We ran PET-MAD-S 1.6 (machine-learned potential) on Al2N4ScY (space group R-3m, No. 166) and found that its V/N is 10.6 Å³ per atom.
We ran PBEsol on rutile HfO2 (+2.4% uniaxial strain along [100]) and found that its E_strain is 2.942 meV atom⁻¹ and its uniaxial stress (+ tensile, − compressive) is 3.318 GPa.
When Fe2O6PbSn (space group P4/mmm, No. 123) is calculated with PBE, the average DOS within approximately ±0.2 eV of the Fermi level is 0.396 states/eV per atom, the spin polarization near the Fermi level is -0.06 % and the max. atomic spin moment ms is 2.832 μB.
We ran PBEsol on MgS (space group P63mc, No. 186) and found that its V/N is 22.5 Å³ per atom. In the lab, MgS (Fm-3m) shows a volume of 17.61 Å³/atom (diffraction).